Computed values

| formula | symmetry | method | remark | volume [Å³ per atom] | experimental value |
|---|---|---|---|---|---|
| fcc Fe | Fm-3m | r²SCAN | not the ground state; doubtful | 12.1 | volume 11.58 Å³/atom (diffraction) |